HfNb3In2 in P1 (biaxially strained by -1% in the (001) plane) was studied in optB88-vdW, where its density of states within about 0.4 eV of the Fermi level equals 0.782 states/eV per atom.
Within r2SCAN, Zr4CoSi4 in C2/m is found to have a mean distance from the Co site to its 4 nearest neighbours of 2.286 Å.
Within PET-MAD-S 1.6 (machine-learned potential), Y4Ag3Zn in P4/mmm (biaxially strained by -2% in the (001) plane) is found to have an energy relative to the unstrained cell of 5.728 meV/atom and a mean in-plane stress, positive in tension of -1.941 GPa.
Within rev-vdW-DF2, SnSi3O6 in R3 (using the SnGe3O6 cell parameters) is found to have a shear modulus (Hill average) of 20.13 GPa, a Young's modulus (Hill average) of 48.88 GPa, an elastic constant C11 of 143.7 GPa, an elastic constant C12 of 59.82 GPa and an elastic constant C13 of -2.61 GPa.
CaIrPb2 in Cmcm (biaxially strained by -1% in the (001) plane) was studied in HSEsol, where its density of states within about 0.2 eV of the Fermi level equals 0.372 states/eV per atom, its energy relative to the unstrained cell equals 1.113 meV/atom and its mean in-plane stress, positive in tension equals -0.864 GPa.
Ti3Au5 in P4/mmm was studied in PET-OMat-S (machine-learned potential), where its energy of formation equals -0.43 eV/atom.
Cu3VSe4 in Imm2 was studied in PBEsol, where its density of states within about 0.4 eV of the Fermi level equals 0.435 states/eV per atom.
Bi2S2Te in I4/mmm was studied in PET-OMAD-S (machine-learned potential), where its lowest optical phonon at the zone centre (negative if imaginary) equals -47.60 cm⁻¹.
Mg2Al2Se5 in P-3m1 (under +1.5% shear between [1-100] and [0001]) was studied in TM, where its mean electron mass equals 0.21 m_e.
Within HSE06, Ge5MoRh4 in P4/mmm is found to have an energy of formation of -0.36 eV/atom.
Ti4Ni5Ga in P4/mmm was studied in TPSS, where its density of states within about 0.2 eV of the Fermi level equals 1.214 states/eV per atom.
Within PBEsol, L10 NiFe in P4/mmm (uniaxial [110] strain of +0.75%) is found to have a net moment of 1.58 μB/atom. In the lab, unstrained NiFe (alloy, Fm-3m) shows a saturation moment per atom of 1.64 μB (magnetic induction).
Au4TeSeS6 in P1 was studied in r2SCAN, where its median energy of the optical transitions equals 3.728 eV.
Within PBEsol, Gd2SbO2 in I4/mmm is found to have an energy of formation of -2.77 eV/atom.
Within HSE06, Hg2MgSeTe2 in P3m1 (using the Hg2CdSeTe2 cell parameters) is found to have a calculated smallest direct gap of 0.539 eV.
CdHg4Se5 in I-4 was studied in vdW-DF2, where its volume equals 33.8 Å³/atom.
TiWCSi in R3m (biaxially strained by -1.2% in the (0001) plane) was studied in PBEsol, where its volume equals 12.7 Å³/atom.
Hf4Al3 in P6/mmm was studied in r2SCAN, where its volume equals 19.0 Å³/atom.
Within PBEsol, MnFe4PdPt2 in Pmmm (on the lattice of MnFe4PdNi2) (remark: doubtful) is found to have a net moment of 0.91 μB/atom.
TlZn2I5 in C2 was studied in r2SCAN, where its calculated band gap equals 3.41 eV.
Ti2Nb3MoC4 in P3m1 was studied in rMS-RPBEl, where its volume equals 12.8 Å³/atom.
Ti5WRe4 in P4/mmm (at 4 GPa) was studied in HSE06, where its calculated band gap equals 0.00 eV.
C50H60N4S2 in P-1 (pressurized to 2 GPa) was studied in PBEsol+D3(BJ), where its calculated band gap equals 0.68 eV.
Within PBEsol, Ru2CuAl4 in I4/mmm is found to have a volume of 14.1 Å³/atom.
Within GAM, delafossite AgInO2 in R-3m is found to have a hole mass (harmonic mean over directions) of 1.833 m_e.
Within PBEsol, Cr4Mg in I4/m is found to have an elastic constant C33 of 368.9 GPa, an elastic constant C44 of 38.83 GPa, a Poisson's ratio (Hill average) of 0.365, a longitudinal speed of sound in a polycrystal of 6.476 km/s, a transverse speed of sound in a polycrystal of 2.982 km/s and an elastic Debye temperature of 433.6 K.
PdAuP2 in P-3m1 (pressurized to 2 GPa) was studied in r2SCAN+rVV10, where its volume equals 16.6 Å³/atom.
Within SCAN, Ga2Al3N3P2 in R3m is found to have a density of states within about 0.2 eV of the Fermi level of 0.052 states/eV per atom.
Within r2SCAN+D3(BJ), TaS2 in R-3m (+1.2% uniaxial strain along [11-20]) is found to have a lattice constant c of 35.80 Å, a density of 6.899 g/cm³, a mean distance to the nearest neighbour of 2.464 Å, a shortest distance from S to its first shell of neighbours of 2.464 Å, a longest distance from S to its first shell of neighbours of 2.470 Å and a mean transverse strain of -0.248 %. Measurements on unstrained TaS2 (delta, R-3m) find a = 3.34, c = 35.94 Å. Measurements on unstrained TaS2 (hexagonal, P63/mmc) find a density of 6.86 g/cm³.
Within MACE-MPA-0 (machine-learned potential), MnCoPt6Ni6 in Cm is found to have a bulk modulus of 214 GPa.
Within r2SCAN, PbZn4Se5 in I-4m2 is found to have a volume of 25.5 Å³/atom.
CdPtF6 in P-31c was studied in r2SCAN, where its density equals 6.371 g/cm³, its mean distance to the nearest neighbour equals 1.980 Å, its lattice constant a equals 5.076 Å, its lattice constant c equals 9.848 Å and its mean distance from the Cd site to its 6 nearest neighbours equals 2.232 Å. As measured, CdPtF6 (LiSbF6 type, R-3) has a density of 6.28 g/cm³ (powder).